DFT results

compound & symmetry & functional & remark & highest optical phonon frequency at Γ [cm^-1] & measured \\
\hline
CuSO$_{4}$ & F$\bar{4}$3m, #216 & PBE & without LO-TO splitting & 1021 & CuSO4 (Pnma): highest zone-centre phonon = 1195 cm⁻¹ (powder, Raman) \\